Simulation summary

formula & space group & case & functional & remark & result & experiment \\
\hline
Cr2V & Fd-3m & - & SG4 & - & calculated bandgap energy 0.00 eV & - \\
CuV3Ti2 & R-3m & - & DFT-r2SCAN & without LO-TO splitting & highest Γ-point phonon frequency 350 cm⁻¹ & - \\
ScCuCoGa & F-43m & - & DFT-PBEsol & - & density of states N(E) averaged over approximately EF ± 0.2 eV 0.737 states/eV per atom; avg. Fermi velocity vF 3.767 10⁵ m/s; VRH shear modulus G 48.21 GPa; VRH-averaged elastic modulus E 129.8 GPa; C11 178.2 GPa; C12 121.5 GPa & - \\
L12 PtFe3 & - & ε_biax = +2.4% in the (110) plane, all other strains zero & DFT (LDA) & - & density of states N(E) averaged over approximately EF ± 0.2 eV 1.260 states/eV per atom; avg. Fermi velocity vF 2.829 10⁵ m/s; spin polarisation near the Fermi level -57.87 %; highest spin moment of any atom 2.691 μ_B & unstrained PtFe3 (ordered fcc, Pm-3m): ordered moment = 2.7 μB (for Fe) \\
GaAlY6Se4 & C2/m & - & DFT-PBEsol & - & V/N 23.8 A^3/atom & - \\
Ga4CdSb4Se & R3m & - & HISS & - & effective mass of electrons 0.07 m_0 & - \\
WSi5C6 & P3m1 & - & AM05 & - & density of states N(E) averaged over approximately EF ± 0.4 eV 0.183 states/eV per atom & - \\
W2VZr & P4/mmm & in the NbVW2 lattice & DFT-PBEsol & - & density of states N(E) averaged over approximately EF ± 0.2 eV 1.100 states/eV per atom; avg. Fermi velocity vF 4.745 10⁵ m/s; direction-averaged ωp 7.722 eV; Drude ħω_p (ab-plane component) 7.873 eV; ωp ∥ c 7.410 eV; bulk resistivity × MFP, directional mean 5.079 10⁻¹⁶ Ω m² & - \\
TiO2 (titanium dioxide) & Fd-3m & - & CHGNet 0.3.0 (machine-learned potential) & - & V/N 12.6 A^3/atom & TiO2 (P42/mnm): volume = 10.41 Å³/atom (diffraction) \\
TlLi2SbO4 & I-42m & - & GAM & - & ΔHf -1.37 eV per atom & - \\
Al2V5TiC4 & P3m1 & - & DFT-r2SCAN & - & V/N 11.2 A^3/atom & - \\
In2SrBaN2 & Imma & - & DFT-HSE06 & - & calculated bandgap energy 0.00 eV & - \\
tetragonal barium metaplumbate & I4/mcm & ε_biax = -1% in the (100) plane & r2SCAN+rVV10 & doubtful: the gap is so narrow that the bands may be crossed or inverted & calculated bandgap energy 0.14 eV & - \\
Lu2N & P-3m1 & in the Y2N lattice & DFT-PBEsol & - & phonon-limited basal-plane resistivity at 300 K 38.59 μΩ cm; e-ph resistivity at 300 K (I ∥ c) 67.71 μΩ cm; λe-ph 0.490; mean free path le of conduction electrons at 300 K 3.366 nm & - \\
Hg4SSeTe2 & I-42m & -1.2% uniaxial strain along [110] & DFT-HSE06 & - & strain energy Es 0.527 meV atom⁻¹; axial stress under uniaxial loading (tensile positive) -0.523 GPa & - \\
SnAl2GeSe3S & Cm & - & DFT (LDA) & - & calculated bandgap energy 0.00 eV & - \\
diamond (carbon) & - & uniaxial strain ∥ [111]: -1.2% & DFT-PBEsol & - & V/N 5.5 A^3/atom & unstrained C (Fd-3m): volume = 5.67 Å³/atom (diffraction) \\
SnCa3S4 & P4/mmm & under 6 GPa & DFT-r2SCAN & - & calculated bandgap energy 0.21 eV & - \\
In3Ga & Pm-3m & - & DFT-r2SCAN & doubtful & avg. Fermi velocity vF 11.40 10⁵ m/s & - \\
Ta6BSi2 & P-62m & - & r2SCAN+rVV10 & - & V/N 15.2 A^3/atom & - \\
TiHf2SiC4 & P3m1 & - & SevenNet-l3i5 (machine-learned potential) & - & VRH shear modulus G 36.30 GPa; VRH-averaged elastic modulus E 100.8 GPa; C11 220.1 GPa; C12 128.8 GPa; C13 131.0 GPa; C33 159.1 GPa & - \\
AlIn4P4As & Imm2 & - & DFT-r2SCAN & - & ρ_calc 4.531 g/cm3; mean nearest-neighbor separation 2.517 Å; unit-cell edge length a 4.139 Å; cell parameter along the b axis 4.139 Å; c lattice constant 29.31 Å; average nearest-neighbor distance at the 4-coordinate As site 2.609 Å & - \\
Al2CO (aluminum monoxycarbide) & I-42d & - & DFT-r2SCAN & - & ρ_calc 3.046 g/cm3; mean nearest-neighbor separation 1.923 Å; unit-cell edge length a 4.413 Å; c lattice constant 9.179 Å; average nearest-neighbor distance at the 4-coordinate O site 1.964 Å & Al2CO (wurtzite, P63mc): density = 3.09 g/cm³ (X-ray density) \\
Ru5Si & Cmmm & - & DFT-HSE06 & - & V/N 13.2 A^3/atom & - \\
In7P6As & R3m & - & DFT-r2SCAN & - & effective mass of electrons 0.06 m_0 & - \\
SrK2SiO4 & I-42m & - & DFT-HSE06 & - & ρ_calc 3.147 g/cm3; mean nearest-neighbor separation 1.995 Å; unit-cell edge length a 6.598 Å; c lattice constant 6.253 Å; average nearest-neighbor distance at the 4-coordinate K site 2.607 Å & - \\
ZnCu2Mg & Fm-3m & - & DFT (LDA) & - & density of states N(E) averaged over approximately EF ± 0.2 eV 0.255 states/eV per atom; avg. Fermi velocity vF 12.43 10⁵ m/s; VRH shear modulus G 40.44 GPa; VRH-averaged elastic modulus E 108.7 GPa; C11 132.7 GPa; C12 108.5 GPa & - \\
Nb2AsP & Imm2 & - & SevenNet-0 (machine-learned potential) & without LO-TO splitting & highest Γ-point phonon frequency 321 cm⁻¹ & - \\
Al4N3As & Cm & - & HISS & doubtful & calculated bandgap energy 0.89 eV & - \\
GeSi4 & C2/m & - & PET-OMAD-S (machine-learned potential) & - & θD from elastic constants 484.7 K & - \\
SrAsH & R3m & - & WC & - & effective mass of electrons 0.35 m_0 & - \\
BaPtTlSn2 & Imm2 & - & DFT-HSE06 & - & calculated bandgap energy 0.00 eV & - \\